{"compound": "Ag2NiSn", "space_group": "Fm-3m", "method": "DFT-LDA", "V/N [Å³/atom]": 15.9}
{"compound": "gallium arsenide (GaAs)", "system": "biaxially strained by -2% in the (110) plane", "method": "Tersoff (force field)", "V/N [Å³/atom]": 22.1, "measured": "unstrained GaAs (F-43m): volume = 22.59 Å³/atom (diffraction)"}
{"compound": "Hf3Zr2C2N3", "space_group": "R3m", "method": "GGA-PBE", "V/N [Å³/atom]": 12.2}
{"compound": "CoNi3Si4", "space_group": "R3", "system": "biaxially strained by -1% in the (0001) plane", "method": "GGA-PBEsol", "V/N [Å³/atom]": 10.8}
{"compound": "CrNbN2", "space_group": "R-3m", "system": "pressure: 10 GPa", "method": "r²SCAN", "remark": "doubtful: it relaxed to a cell whose proportions differ from the given one's by over 8%", "V/N [Å³/atom]": 9.6}
{"compound": "NiPd", "space_group": "Pm-3m", "method": "GGA-PBE", "V/N [Å³/atom]": 13.3}
{"compound": "Zn7S4Se3", "space_group": "R3m", "system": "R3m atomic arrangement with 43% mixed pairs", "method": "GGA-PBE", "V/N [Å³/atom]": 21.5}
{"compound": "NaAgLi2H8N4", "space_group": "C2", "method": "GGA-PBEsol", "V/N [Å³/atom]": 9.6}
{"compound": "rutile (titanium dioxide)", "system": "uniaxially strained by -2% along [001]", "method": "GFN1-xTB (tight binding)", "V/N [Å³/atom]": 9.2, "measured": "unstrained TiO2 (P42/mnm): volume = 10.40 Å³/atom (diffraction)"}
{"compound": "WMo2S6", "space_group": "Cm", "system": "+0.75% uniaxial strain along [010]", "method": "MACE-MPA-0+D3(BJ) (machine-learned potential)", "V/N [Å³/atom]": 17.7}
{"compound": "GaAl2P2N", "space_group": "Imm2", "method": "GGA-PBEsol", "V/N [Å³/atom]": 16.7}
{"compound": "ordered Cd0.25Zn0.75S0.25Se0.75", "space_group": "R3m", "system": "uniaxially strained by +1% along [1-100]", "method": "r²SCAN", "V/N [Å³/atom]": 23.4}
{"compound": "Li2PtSb", "space_group": "F-43m", "method": "GGA-PBEsol", "V/N [Å³/atom]": 15.5}
{"compound": "CuIn2", "space_group": "Amm2", "system": "at 1.5 GPa", "method": "CHGNet 0.3.0 (machine-learned potential)", "remark": "doubtful: it relaxed to a cell whose proportions differ from the given one's by over 8%", "V/N [Å³/atom]": 21.8}
{"compound": "NbTi3Si4", "space_group": "Pmmm", "system": "biaxially strained by -1.5% in the (100) plane", "method": "GGA-PBE", "V/N [Å³/atom]": 14.7}
{"compound": "HfTaSi2", "space_group": "Cmmm", "method": "GGA-PBE", "V/N [Å³/atom]": 16.8}
{"compound": "face-centered cubic hafnium", "method": "r²SCAN", "V/N [Å³/atom]": 22.6, "measured": "Hf (P63/mmc): volume = 22.38 Å³/atom (diffraction)"}
{"compound": "ScCu2InO4", "space_group": "P-3m1", "system": "biaxially strained by +1% in the (0001) plane", "method": "r²SCAN", "V/N [Å³/atom]": 13.4}
{"compound": "InGaAlP3", "space_group": "Cm", "system": "biaxially strained by -1.6% in the (100) plane", "method": "GFN1-xTB (tight binding)", "V/N [Å³/atom]": 22.6}
{"compound": "ordered Zr0.5Ti0.5SnS4", "space_group": "C2/m", "method": "GGA-PBEsol", "V/N [Å³/atom]": 22.1}
{"compound": "FeF3", "space_group": "Pm-3m", "method": "DFT-LDA", "V/N [Å³/atom]": 13.6, "measured": "FeF3 (R-3c): volume = 12.98 Å³/atom (diffraction)"}
{"compound": "ordered Ge0.5Si0.5O2", "space_group": "C2221", "system": "biaxially strained by -0.5% in the (010) plane", "method": "MACE-MPA-0 (machine-learned potential)", "V/N [Å³/atom]": 15.5}
{"compound": "W2NbGe2Si4", "space_group": "C2/m", "method": "r²SCAN", "V/N [Å³/atom]": 14.3}
{"compound": "ZrRuNiSi2", "space_group": "I-4m2", "method": "GGA-PBE", "V/N [Å³/atom]": 14.7}
{"compound": "Sr2TiRuO6", "space_group": "P4/mmm", "system": "pressure: 1.5 GPa", "method": "PET-OMat-S (machine-learned potential)", "V/N [Å³/atom]": 12.2}
{"compound": "ordered Sn0.5Ge0.5O", "space_group": "P4mm", "method": "rev-vdW-DF2", "V/N [Å³/atom]": 16.0}
{"compound": "LaBiGa2O6", "space_group": "P4/mmm", "system": "pressure: 10 GPa", "method": "SevenNet-l3i5 (machine-learned potential)", "V/N [Å³/atom]": 11.3}
{"compound": "ordered Ge0.25Si0.75O2", "space_group": "C2", "system": "biaxially strained by -2.4% in the (001) plane", "method": "SCAN", "V/N [Å³/atom]": 13.4}
{"compound": "Ti4Co7Ge6", "space_group": "Im-3m", "method": "GGA-PBEsol", "V/N [Å³/atom]": 12.7}
{"compound": "Sc5InN6", "space_group": "P4/mmm", "method": "PET-MAD-S 1.6 (machine-learned potential)", "V/N [Å³/atom]": 11.5}
{"compound": "hafnium nitride (HfN)", "space_group": "P63/mmc", "method": "PET-OMAD-S (machine-learned potential)", "V/N [Å³/atom]": 11.3, "measured": "HfN (Fm-3m): volume = 11.53 Å³/atom (diffraction)"}
{"compound": "Co2CrGa", "space_group": "Fm-3m", "method": "MACE-MPA-0 (machine-learned potential)", "V/N [Å³/atom]": 11.7, "measured": "volume = 12.23 Å³/atom (diffraction)"}